At the DFT (PBEsol) level, CdZnSiO4 (space group I2_12_12_1, #24) shows a cell parameter a of 6.712 Å, a cell length b of 7.040 Å and a length of lattice vector c of 7.425 Å.
According to DFT (PBEsol), a (111) slab of Cu3Au-type VPt3 (t_film = 4.5 Å) has a vacuum work function of 5.55 eV.
At the RPBE level, the (11-20) surface of WN2 (space group P63/mmc) (8.8 Å film) shows a vacuum work function of 3.71 eV.
At the WC level, the (100) surface of Sr2TiSnO6 (space group I4/m) (8.5 Å film) shows an electron affinity χ of 3.64 eV.
According to DFT (PBEsol), a (100) slab of Rb2PdAgF6 (space group I4/mmm, #139) (t_film = 12.2 Å) has a DOS near EF (about ±0.2 eV) of 0.332 states/eV per atom.
At the DFT (PBEsol) level, a (001) slab of rock-salt ZrC (space group Fm-3m, #225) (t_film = 9.4 Å) shows a DOS near EF (about ±0.2 eV) of 0.184 states/eV per atom.
According to DFT (PBEsol), Mn substituting for Ti (8-fold site) in HfTi2NiSi4 (space group Pm) (12.5% Mn) has a cell parameter a of 4.901 Å, a cell length b of 3.761 Å, a length of lattice vector c of 6.456 Å, an average bond length at the dopant site (8 nearest neighbors) of 2.588 Å and a lattice volume change on a per-atom basis of -0.989 %.
At the DFT (PBE) level, Cd3SSeTe (space group Imm2, #44) shows a cell parameter a of 4.431 Å, a cell length b of 4.432 Å and a length of lattice vector c of 18.65 Å.
At the MACE-MPA-0 (machine-learned potential) level, delafossite AgInO2 (space group R-3m) shows a cell volume per atom of 15.6 Å³/atom. Experimentally, it has a volume of 14.63 Å³/atom (diffraction).
At the PBE+D3(BJ) level, a neutral antimony-site vacancy (site 3 of 3) in BiSb3Te6 (space group P1, #1) (30-atom supercell) shows a mean radial shift ⟨Δr⟩ of the defect's first neighbours (negative if inward) of -0.036 Å and a largest displacement magnitude among host-lattice atoms of 0.141 Å.
At the DFT (PBE) level, Cu2Sb-type MnAlGe (space group P4/nmm) shows a DOS near EF (about ±0.2 eV) of 0.513 states/eV per atom, an electron spin polarization in an energy window around EF of -46.44 % and a largest local spin magnetic moment μ_spin of 1.784 μB. Experiment gives MnAlGe (P4/nmm) an ordered moment of 1.4 μB (powder, for Mn, neutron diffraction).
According to DFT (PBEsol), TaWO4 (space group Cmmm, #65) has a cell parameter a of 7.005 Å, a cell length b of 7.048 Å and a length of lattice vector c of 2.760 Å.
At the RPBE level, beta-Nb2N (space group P-31m) (remark: doubtful: it includes the strain energy of another functional's geometry) shows a formation energy of -0.83 eV/atom. Experimentally, Nb2N (P-31m) has a formation enthalpy of -255.6 kJ/mol (298.15 K, combustion bomb calorimetry).
According to DFT (r2SCAN), Rb2Al2As2O7 (space group Imm2, #44) has a density of 3.468 g/cc, a mean nearest-neighbour (NN) spacing of 1.948 Å, a cell parameter a of 5.448 Å, a cell length b of 9.603 Å, a length of lattice vector c of 8.910 Å and an average distance d_avg from Rb to the 5 nearest atoms of 3.033 Å.
According to PET-OMAD-S (machine-learned potential), a neutral selenium-site vacancy in Cu2SeTe (space group Pmm2, #25) (relative to the pure elements, supercell of 32 atoms) (remark: doubtful: it includes the strain energy of another functional's geometry) has a formation energy of 1.07 eV.
At the DFT (PBEsol) level, a (110) slab of cubic BN (t_film = 7.7 Å) shows a calculated minimum direct energy gap of 2.975 eV. Experimentally, BN (hexagonal (h-BN), P63/mmc) has a smallest direct gap of 6.4 eV (film, 300 K, photocurrent spectroscopy).
According to DFT (r2SCAN), boron replacing oxygen (4-fold site) in KNb4O5F (space group P4/mmm, #123) (on 1 of 15 sublattice sites) has a cell parameter a of 4.172 Å, a length of lattice vector c of 8.417 Å, an average bond length at the dopant site (4 nearest neighbors) of 2.126 Å and a lattice volume change on a per-atom basis of 1.028 %.
According to DFT (PBEsol), a (100) slab of TiSiO4 (space group Cmmm, #65) (t_film = 9.4 Å) has a calculated minimum direct energy gap of 0.694 eV.
At the DFT (PBEsol) level, a (11-20) slab of Ga2NP (space group R3m, #160) (t_film = 5.3 Å) shows an electron affinity χ of 4.53 eV.
At the DFT (PBE) level, a (001) slab of vaesite (NiS2) (t_film = 11.0 Å) shows a vacuum work function of 4.75 eV.
At the r²SCAN+D3(BJ) level, monoclinic MoTe2 shows an average spacing between neighboring layers of 6.948 Å.
At the DFT (PBEsol) level, a (110) slab of zinc-blende SiGe (d_slab = 3.9 Å, hydrogen termination) shows an IP of 4.96 eV.
At the DFT (PBEsol) level, a (11-20) slab of CdCrSe2 (space group R3m, #160) (t_film = 6.2 Å) shows a total magnetic moment per atom of 1.00 μ_B/atom.
At the DFT (PBEsol) level, SnGeSeTe (space group R3m, #160) shows a bulk elastic modulus of 45 GPa.